Experimentally, unstrained P2Zn3 (D5_9, P42/nmc) has a = 8.089, c = 11.407 Å. Experimentally, unstrained P2Zn3 (tetragonal, P42/nmc) has a density of 4.55 g/cm³ (286 K). alpha-P2Zn3 (-0.8% uniaxial strain along [100]) was studied in PBE, where its lattice parameter c equals 11.46 Å, its density ρ equals 4.581 g/cc, its mean distance to the closest neighbouring atom equals 2.365 Å, its min. Zn–1NN distance equals 2.332 Å, its largest Zn–ligand distance in the first coordination shell equals 2.610 Å and its average strain perpendicular to the loading direction equals 0.204 %. GaLiMo2O8 in P-1, triclinic (-2.4% biaxial strain in the (010) plane) was studied in PBEsol (remark: without LO-TO splitting), where its ω_max(Γ) equals 980 cm⁻¹. Experiment gives BLiO2 (monoclinic, infinite BO2 chains, P21/c) a = 5.853, b = 4.346 Å (single crystal, P2_1/c setting, single-crystal XRD, on the paper's own axes). Experiment gives unstrained BLiO2 (P21/c) a density of 2.18 g/cm³. monoclinic BLiO2 (-0.75% uniaxial strain along [001]) was studied in PBEsol, where its lattice constant a equals 5.860 Å, its cell length b equals 4.370 Å, its lattice parameter c equals 6.357 Å, its density ρ equals 2.247 g/cc, its mean distance to the closest neighbouring atom equals 1.498 Å and its min. O–1NN distance equals 1.332 Å. PdBi in P63/mmc was studied in PET-OMat-S (machine-learned potential) (remark: without LO-TO splitting), where its ω_max(Γ) equals 155 cm⁻¹. ordered Sn0.25Ge0.75O2 in Cmmm, orthorhombic (+1.2% uniaxial strain along [010]) was studied in PBEsol, where its calculated band gap equals 1.08 eV. HfSrZn2 in P4/mmm, tetragonal (+2% uniaxial strain along [001]) was studied in LDA, where its average DOS within approximately ±0.2 eV of the Fermi level equals 0.620 states/eV per atom. Within PET-MAD-S 1.6 (machine-learned potential), VW7N8 in P3m1 (+1.5% uniaxial strain along [0001], other dimensions held) is found to have an E_strain of 4.213 meV per atom and a σ_uniaxial (tensile > 0) of 9.030 GPa. Within PBE+D3(BJ), SSeSn in P21/m, monoclinic is found to have a formation energy from the elements of -0.44 eV/atom. BaBrK3Se2 in P4/mmm, tetragonal was studied in PBEsol, where its m_e* equals 0.34 m_0. ordered Mg0.5Zn0.5O in P4/mmm, tetragonal (-3% biaxial strain in the (001) plane) was studied in vdW-DF-cx, where its wavenumber of the lowest-lying optical phonon at the Brillouin zone centre (negative if imaginary) equals 183.8 cm⁻¹. Experimentally, unstrained O3SrTi (cubic perovskite, Pm-3m) has a highest zone-centre phonon of 544 cm⁻¹ (single crystal, 300 K, infrared ellipsometry). O3SrTi in Amm2, orthorhombic (-2% biaxial strain in the (010) plane) was studied in PBE (remark: without LO-TO splitting), where its ω_max(Γ) equals 557 cm⁻¹. Within rev-vdW-DF2, Mo4S5SeTe2 in P3m1, trigonal (at 2 GPa) (remark: doubtful) is found to have an average DOS within approximately ±0.4 eV of the Fermi level of 0.116 states/eV per atom.